Computed values

formula	symmetry	system	method	remark	highest zone-center phonon frequency [cm⁻¹]	experiment
CrSiTe3	R-3	+2.4% axial strain along [1-100] at fixed cross-section	PET-OMat-S+D3(BJ) (machine-learned potential)	without LO-TO splitting	499	CrSiTe3 (R-3): highest zone-centre phonon = 518 cm⁻¹ (at a low temperature, by Raman spectroscopy, on a single crystal)
aluminum antimonide (Al7Sb)	P-6m2	-	MACE-MPA-0 (machine-learned potential)	without LO-TO splitting	234	-
gold indium bismuth antimonide (Au2In2BiSb)	P-4m2	-	DFT-r2SCAN	without LO-TO splitting	131	-
intermetallic MgLaAu2Zn2	P-3m1	-	DFT-PBEsol	without LO-TO splitting	216	-
CsClF6	R-3m	+2% uniaxial strain along [11-20], other dimensions held	DFT-r2SCAN	without LO-TO splitting	597	-
cesium potassium sodium sulfide (CsKNa2S2)	P4mm	-	DFT-PBEsol	without LO-TO splitting	229	-
GaIn4As3Sb2	R3m	-	DFT-PBEsol	without LO-TO splitting	241	-
intermetallic Ir6Zn3ZrAl2	Immm	-	DFT-PBEsol	without LO-TO splitting	330	-
In3BP3As	R3m	-	DFT-r2SCAN	without LO-TO splitting	706	-
CaFeS2O8	C2/m	-	MACE-MPA-0 (machine-learned potential)	without LO-TO splitting	1141	-
ordered Hf1.5Ti0.5Pd	P4mm	biaxially strained by -2.4% in the (001) plane	DFT-PBEsol	without LO-TO splitting	261	-
TaPO5	P4/nmm	-	DFT-PBEsol	without LO-TO splitting	1159	-
intermetallic Y2Ni2Ga	Immm	biaxially strained by +0.75% in the (001) plane	DFT-HSE06	without LO-TO splitting	191	-
Zn3Se2Te	Pmm2	-	DFT-r2SCAN	without LO-TO splitting	227	-
BaBiBS4	C2/m	-	DFT-PBEsol	without LO-TO splitting	894	-
intermetallic CdAu2Al	P4/mmm	-	PET-OMat-S (machine-learned potential)	without LO-TO splitting	219	-
chromium aluminum silicide (Cr5Al4Si)	P4/mmm	-	SevenNet-0 (machine-learned potential)	without LO-TO splitting	377	-
B2PSb	R3m	+2% axial strain along [11-20] at fixed cross-section	DFT-PBEsol	doubtful: differences from other cells or methods may come from unequal k-meshes, smearings or other settings; without LO-TO splitting	767	-
lithium ruthenium fluoride (LiRuF6)	P312	biaxially strained by +3% in the (11-20) plane	CHGNet 0.3.0 (machine-learned potential)	without LO-TO splitting	595	-
NaKInGaF6	F-43m	shear strain of +3% between the [001] and [110] directions	DFT-r2SCAN	without LO-TO splitting	539	-
Cd3HgSeTe3	Amm2	-	DFT-PBEsol	without LO-TO splitting	164	-
La2PtGe	Amm2	-	DFT-HSE06	without LO-TO splitting	149	-
HgN6	C2	on the lattice of ZnN6	PET-OMat-S (machine-learned potential)	without LO-TO splitting	2229	-
ZrSSe	P21/m	biaxially strained by +0.75% in the (100) plane	optPBE-vdW	without LO-TO splitting	299	-